{"formula": "Ir1 La3 O18 Si6", "sg": "P3, #143", "xc": "r2SCAN meta-GGA", "average volume per atom [Å3/atom]": 13.8}
{"formula": "Ag1 Ga1 Te3 Zn1", "sg": "Cm, #8", "xc": "r²SCAN+rVV10", "average volume per atom [Å3/atom]": 29.5}
{"formula": "As1 Se3 Y4", "sg": "I4/mmm, #139", "xc": "r2SCAN meta-GGA", "average volume per atom [Å3/atom]": 24.1}
{"formula": "Au1 Ca2 Zn5", "sg": "Cmcm, #63", "xc": "r2SCAN meta-GGA", "average volume per atom [Å3/atom]": 19.6}
{"formula": "Ba8 O2 Pt1", "sg": "C2/m, #12", "xc": "r2SCAN meta-GGA", "average volume per atom [Å3/atom]": 50.6}
{"formula": "N4 Ta2 Zn1", "sg": "Fd3̄m, #227", "xc": "r2SCAN meta-GGA", "average volume per atom [Å3/atom]": 11.9}
{"formula": "LaPd2Si2", "sg": "I4/mmm", "xc": "r2SCAN meta-GGA", "average volume per atom [Å3/atom]": 18.3}
{"formula": "In2 S2 Se1", "sg": "I4₁md, #109", "xc": "HSE06 hybrid DFT", "average volume per atom [Å3/atom]": 31.7}
{"formula": "Ag3 O4", "sg": "P2₁/c, #14", "xc": "r2SCAN meta-GGA", "average volume per atom [Å3/atom]": 13.1, "measured": "volume = 12.84 Å³/atom (diffraction)"}
{"formula": "Al7 Ca3 Cu2", "sg": "R3̄m, #166", "xc": "r2SCAN meta-GGA", "average volume per atom [Å3/atom]": 19.1}
{"formula": "Ti3NbSi3", "sg": "Pm-3m", "xc": "r2SCAN meta-GGA", "average volume per atom [Å3/atom]": 17.9}
{"formula": "Cl40 Sn1 Tl24 Zn7", "sg": "I4̄m2, #119", "xc": "HSEsol", "average volume per atom [Å3/atom]": 27.7}